Within vdW-DF3-opt2, KTP-type RbTiO(PO4) is found to have a shear modulus of a randomly oriented polycrystal of 52.7 GPa, an aggregate Young's modulus of 131 GPa, an isotropic Poisson ratio ν of 0.246, a second-order elastic constant C11 of 161 GPa, a second-order elastic constant C12 of 42.1 GPa and a second-order elastic constant C13 of 47.0 GPa.
rhombohedral K2Ca(CO3)2 [R-3m] was studied in MS2, where its shear modulus of a randomly oriented polycrystal equals 24.2 GPa, its aggregate Young's modulus equals 62.4 GPa, its isotropic Poisson ratio ν equals 0.290, its second-order elastic constant C11 equals 124 GPa, its second-order elastic constant C12 equals 36.8 GPa and its second-order elastic constant C13 equals 28.8 GPa.
Within PBE0, O'3-NaNiO2 is found to have a shear modulus of a randomly oriented polycrystal of 83.9 GPa, an aggregate Young's modulus of 207 GPa, an isotropic Poisson ratio ν of 0.231, a second-order elastic constant C11 of 214 GPa, a second-order elastic constant C12 of 72.7 GPa and a second-order elastic constant C13 of 54.7 GPa.
beta-Ga2O3 [C2/m] was studied in vdW-DF-cx, where its shear modulus of a randomly oriented polycrystal equals 71.0 GPa, its aggregate Young's modulus equals 186 GPa, its isotropic Poisson ratio ν equals 0.313, its second-order elastic constant C11 equals 216 GPa, its second-order elastic constant C12 equals 113 GPa and its second-order elastic constant C13 equals 130 GPa. Experimentally, Ga2O3 (C2/m) has a shear modulus of 79.9 GPa (single crystal, resonant ultrasound spectroscopy), a Young's modulus of 261 GPa (β, single crystal, nanomechanical resonators) and a Poisson's ratio of 0.31 (single crystal, resonant ultrasound spectroscopy).
olivine Mg2SiO4 was studied in MS2, where its shear modulus of a randomly oriented polycrystal equals 82.8 GPa, its aggregate Young's modulus equals 206 GPa, its isotropic Poisson ratio ν equals 0.241, its second-order elastic constant C11 equals 206 GPa, its second-order elastic constant C12 equals 74.3 GPa and its second-order elastic constant C13 equals 70.2 GPa. When it is measured, the shear modulus is 81.1 GPa (α, olivine, ultrasonic), the Young's modulus is 201 GPa (orthorhombic, 293 K, polycrystal average from single-crystal data) and the Poisson's ratio is 0.24 (forsterite).
antifluorite Be2B was studied in optB88-vdW, where its shear modulus of a randomly oriented polycrystal equals 114 GPa, its aggregate Young's modulus equals 272 GPa, its isotropic Poisson ratio ν equals 0.191, its second-order elastic constant C11 equals 262 GPa, its second-order elastic constant C12 equals 88.9 GPa and its second-order elastic constant C13 equals 88.9 GPa. When Be2B (Fm-3m) is measured, the shear modulus is 123 GPa (ceramic, ultrasonic velocity).
orthorhombic Ca2CuO3 [Immm] was studied in r2SCAN+D4, where its shear modulus of a randomly oriented polycrystal equals 72.6 GPa, its aggregate Young's modulus equals 183 GPa, its isotropic Poisson ratio ν equals 0.260, its second-order elastic constant C11 equals 195 GPa, its second-order elastic constant C12 equals 39.8 GPa and its second-order elastic constant C13 equals 49.9 GPa.
barringerite (Fe2P) was studied in GGA-PBE, where its shear modulus of a randomly oriented polycrystal equals 93.2 GPa, its aggregate Young's modulus equals 245 GPa, its isotropic Poisson ratio ν equals 0.313, its second-order elastic constant C11 equals 338 GPa, its second-order elastic constant C12 equals 143 GPa and its second-order elastic constant C13 equals 174 GPa.
Within vdW-DF3-opt2, Nb2SnC MAX phase [P63/mmc] is found to have a shear modulus of a randomly oriented polycrystal of 84.6 GPa, an aggregate Young's modulus of 218 GPa, an isotropic Poisson ratio ν of 0.287, a second-order elastic constant C11 of 264 GPa, a second-order elastic constant C12 of 104 GPa and a second-order elastic constant C13 of 133 GPa. In experiments on it, the Young's modulus is 216 GPa (211 MAX phase).
antifluorite Li2O was studied in PBE0, where its shear modulus of a randomly oriented polycrystal equals 75.2 GPa, its aggregate Young's modulus equals 176 GPa, its isotropic Poisson ratio ν equals 0.168, its second-order elastic constant C11 equals 220 GPa, its second-order elastic constant C12 equals 22.4 GPa and its second-order elastic constant C13 equals 22.4 GPa. Experimentally, it has a Young's modulus of 140 GPa (ceramic), a C11 of 202 GPa (300 K, inelastic neutron scattering) and a C12 of 21.5 GPa (300 K, inelastic neutron scattering).
Within r²SCAN, orthorhombic CrAs [Pnma] is found to have a shear modulus of a randomly oriented polycrystal of 67.8 GPa, an aggregate Young's modulus of 167 GPa, an isotropic Poisson ratio ν of 0.230, a second-order elastic constant C12 of 69.0 GPa, a second-order elastic constant C13 of 69.9 GPa and a second-order elastic constant C33 of 149 GPa.
Within r²SCAN, orthorhombic CaSnO3 [Pnma] is found to have a shear modulus of a randomly oriented polycrystal of 88.8 GPa, an isotropic Poisson ratio ν of 0.275, a second-order elastic constant C11 of 311 GPa, a second-order elastic constant C12 of 109 GPa, a second-order elastic constant C33 of 257 GPa and a second-order elastic constant C44 of 80.5 GPa. When it is measured, the shear modulus is 88 GPa (powder, ultrasonic interferometry).
rock-salt NbC [Fm-3m] was studied in PBE+D3, where its shear modulus of a randomly oriented polycrystal equals 218 GPa, its aggregate Young's modulus equals 532 GPa, its isotropic Poisson ratio ν equals 0.221, its second-order elastic constant C11 equals 718 GPa, its second-order elastic constant C12 equals 118 GPa and its second-order elastic constant C13 equals 118 GPa. As measured, it has a shear modulus of 182 GPa, a Young's modulus of 580 GPa, a Poisson's ratio of 0.22 (298 K), a C11 of 620 GPa (rock salt, single crystal) and a C12 of 200 GPa (rock salt, single crystal).
Within PBE0, K2Mg(CO3)2 [R-3m] is found to have a shear modulus of a randomly oriented polycrystal of 28.6 GPa, an aggregate Young's modulus of 73.2 GPa, an isotropic Poisson ratio ν of 0.279, a second-order elastic constant C11 of 162 GPa, a second-order elastic constant C12 of 51.8 GPa and a second-order elastic constant C13 of 23.7 GPa.
Within RPBE, rock-salt CsF [Fm-3m] is found to have a shear modulus of a randomly oriented polycrystal of 7.67 GPa, an aggregate Young's modulus of 19.7 GPa, an isotropic Poisson ratio ν of 0.286, a second-order elastic constant C11 of 25.1 GPa, a second-order elastic constant C12 of 10.5 GPa and a second-order elastic constant C13 of 10.5 GPa. In experiments on it, the shear modulus is 9.61 GPa (NaCl structure, polycrystal, 298 K, Voigt-Reuss-Hill average of single-crystal constants, from single-crystal elastic constants), the Young's modulus is 25.41 GPa (NaCl structure, polycrystal, 298 K, Voigt-Reuss-Hill average of single-crystal constants, from single-crystal elastic constants), the Poisson's ratio is 0.323 (NaCl structure, polycrystal, 298 K, Voigt-Reuss-Hill average of single-crystal constants, from single-crystal elastic constants), the C11 is 44.06 GPa (NaCl structure) and the C12 is 12.45 GPa (300 K).
rock-salt MgO was studied in optB86b-vdW, where its shear modulus of a randomly oriented polycrystal equals 126 GPa, its aggregate Young's modulus equals 298 GPa, its isotropic Poisson ratio ν equals 0.181, its second-order elastic constant C11 equals 291 GPa, its second-order elastic constant C12 equals 88.1 GPa and its second-order elastic constant C13 equals 88.1 GPa. Experimentally, MgO (Fm-3m) has a shear modulus of 130.3 GPa (periclase, 298 K, isotropic average), a Young's modulus of 320 GPa (cubic), a Poisson's ratio of 0.18 (rock salt, 293 K), a C11 of 286 GPa (single crystal, 293 K, ultrasonic) and a C12 of 92 GPa (single crystal).
alpha-AgGaO2 [R-3m] was studied in revPBE, where its shear modulus of a randomly oriented polycrystal equals 44.2 GPa, its aggregate Young's modulus equals 119 GPa, its isotropic Poisson ratio ν equals 0.342, its second-order elastic constant C11 equals 204 GPa, its second-order elastic constant C12 equals 75.7 GPa and its second-order elastic constant C13 equals 60.0 GPa.
Ti3SiC2 [P63/mmc] was studied in LAK, where its shear modulus of a randomly oriented polycrystal equals 151 GPa, its aggregate Young's modulus equals 360 GPa, its isotropic Poisson ratio ν equals 0.194, its second-order elastic constant C11 equals 384 GPa, its second-order elastic constant C12 equals 90.0 GPa and its second-order elastic constant C13 equals 109 GPa. When it is measured, the shear modulus is 138 GPa (speed of sound), the Young's modulus is 333 GPa (ceramic) and the Poisson's ratio is 0.192.
Within revPBE, titanite-type CaSi2O5 [C2/c] is found to have a shear modulus of a randomly oriented polycrystal of 77.1 GPa, an aggregate Young's modulus of 198 GPa, an isotropic Poisson ratio ν of 0.285, a second-order elastic constant C11 of 223 GPa, a second-order elastic constant C12 of 79.9 GPa and a second-order elastic constant C13 of 79.0 GPa.
Within OFR2, orthorhombic CaZn2 [Imma] is found to have a shear modulus of a randomly oriented polycrystal of 27.8 GPa, an aggregate Young's modulus of 71.0 GPa, an isotropic Poisson ratio ν of 0.275, a second-order elastic constant C11 of 120 GPa, a second-order elastic constant C12 of 17.1 GPa and a second-order elastic constant C13 of 40.8 GPa.
Within revPBE, alpha-CsCl is found to have a shear modulus of a randomly oriented polycrystal of 4.38 GPa, an aggregate Young's modulus of 11.5 GPa, an isotropic Poisson ratio ν of 0.313, a second-order elastic constant C11 of 27.1 GPa, a second-order elastic constant C12 of 1.8 GPa and a second-order elastic constant C13 of 1.8 GPa. In experiments on CsCl (Pm-3m), the shear modulus is 10 GPa (cubic, 293 K, polycrystal average from single-crystal data), the Young's modulus is 25 GPa (cubic, polycrystal, 293 K), the Poisson's ratio is 0.27, the C11 is 36.4 GPa (single crystal, 293 K, ultrasonic) and the C12 is 9.2 GPa (cesium chloride).
orthorhombic BaMgF4 [Cmc21] was studied in optB86b-vdW, where its shear modulus of a randomly oriented polycrystal equals 32.0 GPa, its aggregate Young's modulus equals 81.4 GPa, its isotropic Poisson ratio ν equals 0.271, its second-order elastic constant C11 equals 136 GPa, its second-order elastic constant C12 equals 35.0 GPa and its second-order elastic constant C13 equals 63.9 GPa. When it is measured, the shear modulus is 33.18 GPa (orthorhombic, 293 K, Hill average of single-crystal constants, ultrasonic pulse) and the Poisson's ratio is 0.269 (orthorhombic, 293 K, Hill average of measured single-crystal constants, ultrasonic pulse).
beryl (Be3Al2Si6O18) was studied in BEEF-vdW, where its shear modulus of a randomly oriented polycrystal equals 73.0 GPa, its aggregate Young's modulus equals 191 GPa, its isotropic Poisson ratio ν equals 0.311, its second-order elastic constant C11 equals 286 GPa, its second-order elastic constant C12 equals 120 GPa and its second-order elastic constant C13 equals 112 GPa. Experiment gives Be3Al2Si6O18 (P6/mcc) a shear modulus of 79.2 GPa (beryl, 298 K, isotropic average), a Poisson's ratio of 0.306 (beryl, single crystal, 298 K, sample of density 2.724 g/cm3, Hill average from single-crystal elastic constants, ultrasonic pulse), a C11 of 287.3 GPa (beryl, single crystal, 298 K, sample II), a C12 of 123.8 GPa (beryl, single crystal, 298 K) and a C13 of 118.5 GPa (hexagonal, single crystal, 298 K).
scheelite-type PbWO4 [I41/a] was studied in B3LYP, where its shear modulus of a randomly oriented polycrystal equals 23.3 GPa, its aggregate Young's modulus equals 62.5 GPa, its isotropic Poisson ratio ν equals 0.343, its second-order elastic constant C11 equals 99.9 GPa, its second-order elastic constant C12 equals 59.1 GPa and its second-order elastic constant C13 equals 48.7 GPa.